At the DFT (PBEsol) level, Ru$_4$NbTi$_3$ [Pmmm] (remark: without LO-TO splitting) shows a highest-frequency Γ mode without LO–TO splitting of 283 1/cm. According to DFT (r2SCAN), YScN$_2$ [Pmmn] has an E$_{form}$ of -2.03 eV atom⁻¹. At the hybrid DFT (HSE06) level, TiPtGe [P-6m2] shows a bulk modulus B$_0$ of 189 GPa. At the HSE06+D3 level, WCl6 [R-3] (remark: without LO-TO splitting) shows a highest-frequency Γ mode without LO–TO splitting of 418 1/cm. As measured, it has a highest zone-centre phonon of 409 cm⁻¹ (powder, 295 K, FT-Raman).